Simulation summary

HgAl2Se4 (space group C2) | PW91 | volume per atom: 26.9 Å³/atom; vs measured: HgAl2Se4 (I-4): volume 24.99 Å³/atom (diffraction)
TiZrC2 (space group P4/mmm) | PET-OMAD-S (machine-learned potential) | volume per atom: 11.4 Å³/atom
ordered Mg0.75Cd0.25I2, atomically thin sheet | revTPSS | IP: 6.54 eV
ordered Sc0.6Al0.4N (space group No. 139), (110) slab, t_film = 8.7 Å | optB88-vdW (remark: doubtful: it includes the strain energy of another functional's geometry) | surface energy: 1.33 J m⁻²
CdZn5S6 (space group P3m1), neutral S vacancy (site 1 of 6), 36-atom cell | PBEsol | calculated width of the largest electronic gap close to EF: 1.647 eV | calculated energy gap between occupied and unoccupied states: 1.647 eV
NbMoN2 (space group P63/mmc) | MACE-MPA-0 (machine-learned potential) | formation enthalpy: -0.70 eV/atom
naumannite (Ag2Se), (001) slab, t_film = 3.8 Å | PBEsol | IP: 4.67 eV
InGaS2 (space group R3m), sheet, 3 layers | HSE06@PBE (remark: doubtful) | CBM depth below vacuum: 4.75 eV